Computed values

1. tetragonal SrHfO3 (I4/mcm), +1% biaxial strain in the (001) plane: HSE06 calculated energy band gap 5.66 eV [experiment: unstrained SrHfO3 (cubic perovskite, Pm-3m): band gap = 6.1 eV]
2. orthorhombic Ba2Bi3 (Immm): v2-sregTM calculated energy band gap 0.00 eV [experiment: band gap = 0 eV (a metal, no gap)]
3. ZnSnCl6 (R-3): PBEsol calculated energy band gap 1.84 eV
4. TiPtSi (P63mc): PBEsol calculated energy band gap 0.00 eV
5. trigonal CdMgSSe (P3m1), -1.5% biaxial strain in the (0001) plane: PBEsol calculated energy band gap 1.31 eV
6. CaSr3S4 (Cmmm): rSCAN calculated energy band gap 2.89 eV
7. hexagonal BaCd5 (P6/mmm), on the lattice of BaAg5: HSEsol+SOC calculated energy band gap 0.00 eV
8. monoclinic CaMg3Se4 (Cm), -1.2% uniaxial strain along [010]: HSE06 calculated energy band gap 3.54 eV
9. trigonal Br6GeRbSb (P312), +1% uniaxial strain along [0001]: PBEsol calculated energy band gap 2.56 eV
10. monoclinic Cl6HgPt (C2/m), +1.5% uniaxial strain along [001]: rVV10 calculated energy band gap 1.13 eV
11. orthorhombic PdW4 (Fmmm): PBEsol calculated energy band gap 0.00 eV
12. tetragonal AgBaNaS4Sn (I-4), at 1 GPa: PBEsol calculated energy band gap 1.05 eV